{"formula": "Na3TeF", "sg": "#221", "case": "-0.8% (001) biaxial strain", "xc": "DFT (r2SCAN)", "calculated minimum direct energy gap [eV]": 3.315}
{"formula": "Ag2InGaSeTe3", "sg": "P1", "case": "at 6 GPa", "xc": "hybrid DFT (HSE06)", "remark": "doubtful: this method may have relaxed the cell to another structure than the given one", "calculated minimum direct energy gap [eV]": 1.412}
{"formula": "stannite Cu2ZnGeSe4", "sg": "#121", "case": "sheared by +5.4% between the [001] and [100] axes", "xc": "CAM-B3LYP", "calculated minimum direct energy gap [eV]": 3.322, "elastic strain energy [meV atom⁻¹]": 9.077, "shear stress [GPa]": 2.401, "measured": "unstrained Cu2ZnGeSe4 (I-4): band gap = 1.38 eV (powder, diffuse reflectance)"}
{"formula": "MgHgSe2", "sg": "#122", "case": "ε = +2% along [001], all other strain components zero", "xc": "hybrid DFT (HSE06)", "calculated minimum direct energy gap [eV]": 1.591, "elastic strain energy [meV atom⁻¹]": 2.191, "uniaxial stress (tension positive) [GPa]": 1.252}
{"formula": "SeF4", "sg": "P21", "xc": "SCAN0", "calculated minimum direct energy gap [eV]": 6.763}
{"formula": "LaIrH6", "sg": "#166", "case": "(11-20)-plane biaxial strain: +2.4%, cell clamped out of plane", "xc": "HISS", "calculated minimum direct energy gap [eV]": 4.682}
{"formula": "CsK5Bi2", "sg": "#156", "xc": "hybrid DFT (HSE06)", "calculated minimum direct energy gap [eV]": 0.500}
{"formula": "Pb2SnSSe2", "sg": "#164", "xc": "r2SCAN+rVV10", "calculated minimum direct energy gap [eV]": 0.181}
{"formula": "YAlCO", "sg": "#166", "xc": "HSE12", "calculated minimum direct energy gap [eV]": 2.256, "harmonic mean of the directional hole effective masses [m0]": 0.393, "G_Hill [GPa]": 117.3, "E_Hill [GPa]": 285.8, "C11 [GPa]": 327.2, "C12 [GPa]": 78.18}
{"formula": "Y3CuSnS7", "sg": "#173", "case": "+2% (0001) biaxial strain", "xc": "hybrid DFT (HSE06)", "calculated minimum direct energy gap [eV]": 2.750}
{"formula": "CaCd2ZnS4", "sg": "#160", "case": "same cell size and shape as CaCd2ZnSe4", "xc": "hybrid DFT (HSE06)", "calculated minimum direct energy gap [eV]": 2.146}
{"formula": "CsAgI2", "sg": "#129", "case": "same cell size and shape as CsAgBr2", "xc": "hybrid DFT (HSE06)", "calculated minimum direct energy gap [eV]": 2.983}
{"formula": "In3AlSb4", "sg": "#6", "xc": "RS-DDH", "calculated minimum direct energy gap [eV]": 0.454}
{"formula": "CaC2-type BaO2", "xc": "hybrid DFT (HSE06)", "calculated minimum direct energy gap [eV]": 3.798}
{"formula": "SnGeO4", "sg": "I-4m2", "xc": "WC", "calculated minimum direct energy gap [eV]": 1.924}
{"formula": "RbCl2", "sg": "#139", "xc": "RS-DDH+SOC", "calculated minimum direct energy gap [eV]": 4.776}
{"formula": "Cs2NaAlH6", "sg": "#225", "xc": "hybrid DFT (HSE06)", "calculated minimum direct energy gap [eV]": 3.592}
{"formula": "BeSe", "sg": "P4/nmm", "case": "+1% uniaxial strain along [100]", "xc": "HSE06+D3", "calculated minimum direct energy gap [eV]": 3.547, "elastic strain energy [meV atom⁻¹]": 0.681, "uniaxial stress (tension positive) [GPa]": 1.260, "measured": "unstrained BeSe (zincblende, F-43m): smallest direct gap = 5.5 eV (direct gap at zone centre)"}
{"formula": "rock-salt YN", "sg": "Fm-3m", "case": "+1.5% biaxial strain in the (001) plane, other dimensions held", "xc": "DFT (PBEsol)", "remark": "doubtful: the gap is so narrow that the bands may be crossed or inverted", "calculated minimum direct energy gap [eV]": 0.490, "measured": "unstrained YN (Fm-3m): smallest direct gap = 1.45 eV (powder, optical absorption edge)"}
{"formula": "Sr3Sc2O6", "sg": "I4/mmm", "case": "on the lattice of Sr3Al2O6", "xc": "GW (G0W0@r2SCAN)", "calculated minimum direct energy gap [eV]": 4.012}
{"formula": "Al4GaNAs4", "sg": "I-4", "xc": "MVS", "calculated minimum direct energy gap [eV]": 2.002}
{"formula": "Cd2Pb2SeS3", "sg": "#5", "xc": "HISS", "calculated minimum direct energy gap [eV]": 2.207, "harmonic mean of the directional hole effective masses [m0]": 0.354}
{"formula": "CdPbSSe", "sg": "#160", "xc": "r2SCANh", "calculated minimum direct energy gap [eV]": 2.059}
{"formula": "B3 AlP", "case": "-0.5% (110) biaxial strain", "xc": "hybrid DFT (HSE06)", "calculated minimum direct energy gap [eV]": 4.289, "measured": "unstrained AlP (F-43m): smallest direct gap = 3.62 eV"}